First-principles data

Q: What does GGA-PBEsol give for Pb3Ge2Sn (I-4m2) (-2.25% biaxial strain in the (001) plane)?
A: The density of states within about 0.2 eV of the Fermi level is 0.279 states/eV per atom, the energy relative to the unstrained cell is 4.212 meV/atom and the mean in-plane stress, positive in tension is -0.905 GPa.

Task: estimate the HSE result for rhombohedral Al3Ga2NSb4 (#160) (remark: doubtful: it includes the strain energy of another functional's geometry).
Answer: formation energy -0.09 eV per atom

Task: estimate the PET-OMAD-S (machine-learned potential) result for trigonal Zn3Sn3Se4Te2 (#156).
Answer: formation energy -0.31 eV per atom

Task: estimate the MS-B86bl result for monoclinic Ni5AgCo2 (#3) (biaxially strained by +1.5% in the (001) plane).
Answer: net magnetic moment 0.88 μB per atom

Q: What does GGA-PBEsol give for CrAl (Fd-3m) (+3% biaxial strain in the (110) plane, other dimensions held)?
A: The calculated smallest direct gap is 0.550 eV.

Q: What does SCAN give for VPdAu (Pmmm) (+2% uniaxial strain along [001], other dimensions held)?
A: The density of states within about 0.2 eV of the Fermi level is 0.706 states/eV per atom.

Task: estimate the AM05 result for tetragonal HgPbCs2Cl6 (#123) (P4/mmm-ordered, unlike-pair fraction 67%).
Answer: calculated band gap 0.73 eV

Task: estimate the WC result for orthorhombic SnGe3Se4 (#47) (remark: doubtful: it includes the strain energy of another functional's geometry).
Answer: formation energy -0.27 eV per atom

Task: estimate the MACE-MPA-0 (machine-learned potential) result for half-Heusler PbPdZr (#216).
Answer: bulk modulus 102 GPa

Task: estimate the BEEF-vdW result for orthorhombic Pt3IrW4 (#42).
Answer: density of states within about 0.2 eV of the Fermi level 0.572 states/eV per atom

Q: What does LDA give for rhombohedral BiSr2I (#166)?
A: The formation energy is -1.43 eV per atom.

Task: estimate the r²SCAN result for TiFeN (P4/nmm).
Answer: volume 10.5 Å³ per atom

Task: estimate the GGA-PBEsol result for Cu2CrGeSe4 (I-42m).
Answer: net magnetic moment 0.48 μB per atom

Q: What does GFN1-xTB (tight binding) give for MoPt7 (I4/mmm)?
A: The volume is 17.7 Å³ per atom.

Q: What does LDA give for CsScMnCl6 (P312) (on the lattice of CsScMnBr6)?
A: The net magnetic moment is 0.56 μB per atom.

Task: estimate the r²SCAN+rVV10 result for trigonal GeBi2Sb2Te7 (#156).
Answer: formation energy -0.17 eV per atom

Q: What does r²SCAN give for monoclinic Ga2In2GeO8 (#12) (-3% (001) biaxial strain, out-of-plane dimension fixed)?
A: The mean electron effective mass is 0.28 electron masses.

Q: What does r²SCAN give for cubic PdTa (#221)?
A: The density of states within about 0.2 eV of the Fermi level is 1.241 states/eV per atom, the mean Fermi velocity is 4.033 10⁵ m/s and the energy relative to the P4/nmm structure is 405.2 meV/atom.

Task: estimate the PET-OMat-S (machine-learned potential) result for tetragonal Ni3CoPtFe5 (#99).
Answer: formation energy -0.05 eV per atom

Task: estimate the MACE-MPA-0 (machine-learned potential) result for monoclinic Bi2CuS4 (#12).
Answer: lowest optical phonon at the zone centre (negative if imaginary) -39.98 cm⁻¹

Task: estimate the GGA-PBEsol result for orthorhombic NbTi3 (#59) (under +1.5% shear between [100] and [010]).
Answer: density of states within about 0.2 eV of the Fermi level 1.291 states/eV per atom, energy relative to the unstrained cell 0.319 meV/atom and shear stress 0.410 GPa

Task: estimate the mBEEF result for tetragonal PtScNS (#123) (remark: doubtful).
Answer: reflectance at 589 nm 51.09 % and extinction coefficient at 589 nm 2.549

Q: What does LDA give for tetragonal Ga3Ir2Fe (#123) (in the FeCo2Ga3 lattice)?
A: The density of states within about 0.2 eV of the Fermi level is 0.290 states/eV per atom.

Q: What does r²SCAN give for rhombohedral FeRh4 (#166)?
A: The net magnetic moment is 0.65 μB per atom.

Task: estimate the r²SCAN result for rhombohedral Pt3Mg2Si (#166).
Answer: formation energy -0.87 eV per atom

Q: What does GGA-PBEsol give for cubic CuSmO3 (#221)?
A: The calculated band gap is 0.00 eV.

Task: estimate the HSE result for hexagonal RhMnP (#189).
Answer: volume 13.8 Å³ per atom

Task: estimate the GGA-PBEsol result for monoclinic BiCsF4 (#5) (remark: doubtful).
Answer: hole mass (harmonic mean over directions) 2.367 m_e

Q: What does SevenNet-l3i5 (machine-learned potential) give for rhombohedral Al2SrAs2 (#166)?
A: The shear modulus (Hill average) is 25.00 GPa, the Young's modulus (Hill average) is 64.70 GPa, the elastic constant C11 is 99.28 GPa, the elastic constant C12 is 35.07 GPa, the elastic constant C13 is 32.07 GPa and the elastic constant C33 is 77.89 GPa.

Task: estimate the PET-OMAD-S+D3(BJ) (machine-learned potential) result for Cl (Cmce) (remark: doubtful: it relaxed to a cell whose proportions differ from the given one's by over 8%).
Answer: volume 23.8 Å³ per atom
Measurements on it find a volume of 27.53 Å³/atom (22 K, diffraction).

Q: What does vdW-DF2 give for triclinic HgGe2O5 (#2)?
A: The calculated band gap is 1.07 eV.

Q: What does r²SCAN give for rhombohedral WTl3O3F3 (#146) (P = 8 GPa)?
A: The hole mass (harmonic mean over directions) is 1.626 m_e.